Simulation summary

Compound & Space group & Case & Method & Calculated band gap [eV] & expt. \\
\hline
OsRuP4 & P2/m & (110) surface, thickness t = 10.1 Å & r²SCAN & 0.00 & - \\
TaCrAlC & P-6m2 & (11-20) surface, thickness t = 6.0 Å & HSE12s & 0.00 & - \\
HfAg & - & (001) slab, around 13 angstroms thick, outermost hafnium swapped out for titanium & HSE06 & 0.00 & - \\
Mg3IrAu2 & P4/mmm & (110) surface, 11.0 Å film & HSE06 & 0.00 & - \\
Cu2ZnSiSe3Te & Cm & - & PBEsol0 & 1.98 & - \\
CdHg5S2Se4 & P1 & - & HSE06 & 0.27 & - \\
TiVMoCo & P4mm & (110) surface, thickness t = 10.6 Å & OFR2 & 0.00 & - \\
thortveitite-type indium digermanate & C2/m & - & DD-r²SCANH & 5.08 & band gap = 4.43 eV \\
NbMo2SSe5 & Cm & freestanding sheet, number of layers: 2 & HSE06+D3(BJ) & 0.00 & - \\
La3Al3Si & Imm2 & (010) surface, thickness t = 6.6 Å & HSE12+SOC & 0.00 & - \\
CsRb4Br5 & I4/mmm & (110) surface, thickness t = 3.5 Å & mBEEF & 4.73 & - \\
Ti2MoPd & Fm-3m & - & HSE12s & 0.00 & - \\
Cs2MnBr6 & - & (111) film, about 12 Å thick (on the ordered crystal's own axes) & N12-SX & 1.96 & - \\
Ga2TeSe & Pnma & freestanding sheet, thickness 1 layer & HSE06+D3 & 2.33 & GaTe0.5Se0.5 (alloy, monoclinic, C2/m): band gap = 1.8 eV (nanostructure, photoluminescence) \\
MgGa2 & I4/mmm & (110) surface, 6.4 Å film & HSE06 & 0.00 & - \\
ScFeAl2 & P4/mmm & (110) surface, thickness t = 8.3 Å & HSE06 & 0.00 & - \\